First-principles data

Formula & Symmetry & Case & Theory & Remark & Result & experiment \\
\hline
BeZnGe2As4 & I-4 & - & HISS & - & effective mass of electrons 0.22 m₀ & - \\
Ta$_{4}$Ni$_{7}$Ir & No. 12 & - & hybrid DFT (HSE06) & - & V/N 13.1 Å³ per atom & - \\
Zn$_{3}$AgCu$_{2}$ & No. 123 & - & SG4 & - & N(E) within ~0.2 eV of E$_{F}$ 0.252 states/eV per atom & - \\
ordered In$_{0.75}$Ga$_{0.25}$P$_{0.5}$Sb$_{0.5}$ & No. 25 & - & DFT (PBEsol) & - & Debye temperature from elastic wave velocities 243.3 K & - \\
Mg$_{2}$Ge & No. 189 & - & DFT (PBEsol) & - & N(E) within ~0.2 eV of E$_{F}$ 0.236 states/eV per atom; G$_{VRH}$ 33.59 GPa; VRH Young's modulus 84.04 GPa; total energy with respect to the Fm$\bar{3}$m structure 42.49 meV atom⁻¹; ν$_{H}$ 0.251; v$_{L}$ (polycrystal) 5.460 km s⁻¹ & Mg2Ge (Fm-3m): shear modulus 46.9 GPa (single crystal, isotropic average of measured single-crystal elastic constants) \\
Pt$_{5}$SiAs & No. 123 & - & DFT (r2SCAN) & - & N(E) within ~0.2 eV of E$_{F}$ 0.487 states/eV per atom & - \\
Au$_{3}$PSe$_{4}$ & No. 121 & - & DFT (r2SCAN) & - & formation energy per atom 0.07 eV per atom & - \\
L10 CoPt & No. 123 & +2.4% axial strain in the [110] direction & BEEF-vdW & without LO-TO splitting & ω$_{max}$(Γ) 202 cm^-1 & - \\